Calculated properties

Within GFN1-xTB (tight binding), In2GaP3 (space group #156) ((0001) in-plane biaxial strain of +0.5%) is found to have a volume of 25.0 Å^3/atom.

Within SevenNet-0 (machine-learned potential), Ti3MoSi2C6 (space group #5) ((001) in-plane biaxial strain of +1%) is found to have a volume of 12.2 Å^3/atom.

NaMn7O7F (space group #156) (ε_[0001] = +1.6%, uniaxial) was studied in PBE (remark: not the ground state), where its volume equals 14.2 Å^3/atom.

Within PBEsol, a two-dimensional crystal of WSSe (ε_biax = +2% in plane) (remark: doubtful) is found to have an electron affinity (EA) of 3.58 eV.

Within PET-OMat-S (machine-learned potential), Th2Ag (space group I4/mcm) is found to have a VRH shear modulus G of 17.84 GPa, a VRH-averaged elastic modulus E of 49.38 GPa, an elastic stiffness constant C11 of 93.08 GPa, an elastic stiffness constant C12 of 74.26 GPa, an elastic stiffness constant C13 of 49.26 GPa and an elastic stiffness constant C33 of 106.6 GPa.

Within r²SCAN, HfWO5 (space group #5) ((100) in-plane biaxial strain of +3.6%) (remark: doubtful: two programs disagree under PBEsol) is found to have a strain energy E_s of 25.39 meV/atom.

Measurements on unstrained Ca2Cu6P5 (I4/mmm) find a band gap of 0 eV (a metal, no gap). Within PBE, Ca2Cu6P5 (space group I4/mmm) (+1% biaxial strain in the (001) plane) is found to have a theoretical VBM–CBM gap of 0.00 eV.

MoSi2-type Hf2Cu (space group I4/mmm) (+1.6% biaxial strain in the (001) plane) was studied in r²SCAN, where its strain component in the direction normal to (001) equals -1.697 %.

IrPdNi2Si4 (space group #6) was studied in PET-OMat-S (machine-learned potential), where its volume equals 13.5 Å^3/atom.

As measured, Ba2ZrTiO6 (alloy, Pm-3m) at ambient pressure has a band gap of 3.3 eV (diffuse reflectance). Ba2ZrTiO6 (space group #123) (under an applied pressure of 8 GPa) was studied in HSE06, where its theoretical VBM–CBM gap equals 3.79 eV.

Sr2ZrO4 (space group #55) ((010) in-plane biaxial strain of +1%, no out-of-plane cell relaxation) was studied in PBE, where its electron effective mass m* equals 0.71 mₑ.

SnSi3O8 (space group #65) was studied in PBEsol, where its lattice parameter along the a axis equals 6.040 angstrom, its b lattice parameter equals 6.222 angstrom, its unit-cell edge length c equals 5.673 angstrom, its calculated density equals 5.156 g/cm3 and its average nearest-neighbour interatomic distance equals 1.809 angstrom.

Within PBEsol, Fe3CoB4 (space group Pm) is found to have a theoretical VBM–CBM gap of 0.00 eV.

Within r²SCAN, AgNiPCl (space group R3m) (remark: doubtful: the average over energy may be far from the value at the Fermi level itself, and can even change the other way) is found to have a N(E) within ~0.2 eV of E_F of 0.619 states/eV per atom.

Ba2LaFe3O9 (space group P-3m1) (-2% uniaxial strain along [11-20]) was studied in PET-OMat-S (machine-learned potential), where its volume equals 12.5 Å^3/atom.

In5PAs4 (space group Cm) (-3% biaxial strain in the (001) plane) was studied in HSEsol, where its theoretical VBM–CBM gap equals 0.51 eV.

A two-dimensional crystal of MoSSe (ε_biax = +4.8% in plane) was studied in PET-OMAD-S (machine-learned potential), where its lowest zone-center optical phonon frequency (negative if imaginary) equals 114.7 cm⁻¹.

Te4Se5 (space group #1) (P1 ordering, 22% unlike pairs) was studied in PET-OMAD-S (machine-learned potential), where its formation energy from the elements equals 0.02 eV/atom.

CsCu4S3 (space group P4/mmm) was studied in PBEsol, where its formation energy from the elements equals -0.46 eV/atom.

Within PBEsol, ScNbCS (space group #160) (ε_[0001] = -2.4%, uniaxial) is found to have a N(E) within ~0.2 eV of E_F of 0.298 states/eV per atom, an average electron speed at the Fermi level of 3.517 10⁵ m/s, a strain energy E_s of 6.379 meV/atom and a uniaxial stress (tension positive) of -5.564 GPa.

Within AM05, MgCdSSe (space group #156) ((10-10) in-plane biaxial strain of -2.4%, no out-of-plane cell relaxation) is found to have a theoretical minimum vertical band gap of 1.644 eV.

Within HSE06@PBE, rutile-type CaBr2 (space group P42/mnm) (at 3 GPa) is found to have a theoretical VBM–CBM gap of 5.91 eV.

Within revTPSS, TiNbVN3 (space group C2/m) (remark: doubtful: it includes the strain energy of another functional's geometry) is found to have a formation energy from the elements of -1.24 eV/atom.

Within PBEsol, AgCrHfS4 (space group #10) (ε_[100] = +0.8%, uniaxial) is found to have a theoretical VBM–CBM gap of 0.00 eV.